DFT results

Ru2AgCu3 (Amm2) by DFT-PBEsol => Debye temperature from elastic constants 317.5 K
Co₉Cu₂Pd (Immm, no. 71) by MACE-MPA-0 (machine-learned potential) => VRH shear modulus G 87.81 GPa, isotropic Young's modulus in the Voigt–Reuss–Hill (VRH) scheme 226.6 GPa, max. Γ phonon freq. (computed cell) 231.0 1/cm, E_mix (ref. Co₃Pd and Co₃Cu, both I4/mmm) 5.798 meV per atom, VRH Poisson's ratio 0.290, longitudinal wave velocity of the polycrystalline aggregate 5.699 km/s
MgHg₃S₂Se₂ (R3m, no. 160) by AM05 => ΔEf -0.45 eV/atom
BaSr2SnO (P4/mmm) by MACE-MPA-0 (machine-learned potential) => bulk modulus B0 44 GPa
Ba₂InAsO₆ (Fm3̄m, no. 225) by DFT-r2SCAN (remark: without LO-TO splitting) => top zone-centre optical mode 720 1/cm
ZrIr₂SSe₅ (Cm, no. 8), pressurized to 4.5 GPa by rVV10 => average volume per atom 20.4 Å3/atom
Ba₂AuO₂Br (R3̄m, no. 166) by DFT-r2SCAN => a 4.340 Å, unit-cell edge length c 29.91 Å, density ρ 5.958 g/cm³, ⟨dNN⟩ 2.436 Å
Pb5Se4Te (C2/m), -0.75% uniaxial strain along [001] by DFT-HSE06 => average volume per atom 30.3 Å3/atom
MgO2 (Pa-3), -1.5% biaxial strain in the (001) plane by DFT-PBEsol => calculated direct band gap 4.027 eV; vs measured: MgO2 (Pa-3): optical gap = 4.41 eV (nanostructure, UV-Vis absorption)
HfV₂O₄ (Imma, no. 74) by DFT-r2SCAN => orientationally averaged effective hole mass (harmonic average) 1.357 m₀, maximum local spin moment 2.143 Bohr magnetons
Pd₂Ni₂GeSi (P4mm, no. 99) by MACE-MPA-0 (machine-learned potential) => lowest ω_opt(Γ) (< 0 if imaginary) 104.5 1/cm
Sn2PtS3Se3 (P3m1) by r2SCAN+D3(BJ) (remark: without LO-TO splitting) => top zone-centre optical mode 338 1/cm
L12 PtCu₃, uniaxially strained by +1% along [110] by DFT-HSE06 (remark: without LO-TO splitting) => top zone-centre optical mode 224 1/cm
Sr₃BeN₂O (P4/mmm, no. 123), lattice fixed to that of Ca₃BeN₂O by rSCAN => calculated direct band gap 1.515 eV
α-Ga2O3 (R-3c) by PET-OMat-S (machine-learned potential) => average volume per atom 10.1 Å3/atom; vs measured: Ga2O3 (C2/m): volume = 10.44 Å³/atom (273 K, diffraction)
KLiZnO₂ (P3m1, no. 156) by DFT-PBEsol => total (electronic + ionic) dielectric constant 9.6
rock-salt InP (Fm3̄m, no. 225) by DFT-r2SCAN => average volume per atom 20.7 Å3/atom; vs measured: InP (F-43m): volume = 25.41 Å³/atom (diffraction)
In₂GaAsSb₂ (P3m1, no. 156), (0001)-plane biaxial strain: -0.75% by SG4 => ΔE vs. the undeformed cell 1.123 meV per atom, average in-plane normal stress (+ tensile, − compressive) -0.764 GPa
BaRuNiO₆ (P312, no. 149) by DFT-PBEsol => lowest ω_opt(Γ) (< 0 if imaginary) 88.09 1/cm
Pb₂Fe₂OS₂F₂ (I4/mmm, no. 139), pressurized to 4 GPa by AM05 => calculated electronic band gap 0.00 eV
Al₄P₃N (R3m, no. 160) by rev-vdW-DF2 => me* 0.19 m₀
CdGa₄Bi₄O (R3m, no. 160) by MACE-MPA-0 (machine-learned potential) (remark: without LO-TO splitting) => top zone-centre optical mode 545 1/cm
Si₂CN₄ (Aea2, no. 41) by RS-DDH => calculated electronic band gap 6.91 eV
NaAgFeBr₄ (P2/m, no. 10) by DFT-HSE06 => density ρ 4.238 g/cm³, ⟨dNN⟩ 2.721 Å, a 7.060 Å, lattice constant b 4.013 Å, unit-cell edge length c 7.300 Å, angle β between the conventional lattice vectors a and c 106.4 °